crystal & space group & method & result & experiment \\
\hline
La$_2$RuVO$_6$ (lanthanum ruthenium vanadium oxide) & P2$_1$/c, monoclinic & r²SCAN & magnetic moment 0.10 μB/atom & - \\
CrNi7C & F-43m & GGA-PBE & magnetic moment 0.50 μB/atom & - \\
MnLiSi$_2$O$_6$ & C2/c, monoclinic & r2SCAN+U+rVV10 & largest atomic moment 3.29 μB; magnetisation 0.00 T; lead of parallel spins over the best other order -2 meV per magnetic atom & - \\
SrMn$_2$O$_3$ (strontium manganese oxide) & Immm, orthorhombic & r2SCAN+U & magnetic moment 0.00 μB/atom & - \\
zinc phosphorus trisulfide (Zn$_2$P$_2$S$_6$) & C2/m, monoclinic & r2SCAN+D4 & computed band gap 2.53 eV & band gap = 3.3 eV (optical absorption) \\
Sc$_2$Al intermetallic & P-62c, hexagonal & r²SCAN & largest atomic moment 0.30 μB; magnetisation 0.18 T; size of the spin polarisation at Fermi level 22 %; lead of parallel spins over the best other order 5 meV per magnetic atom & - \\
Cs$_9$Ni$_8$O$_{17}$ (cesium nickel oxide) & C2/m, monoclinic & r²SCAN & volume 22.3 Å³/atom & - \\
FeNa$_2$IO$_6$ & P-31c, trigonal & r²SCAN & largest atomic moment 3.90 μB; magnetisation 0.00 T; lead of parallel spins over the best other order -10 meV per magnetic atom & - \\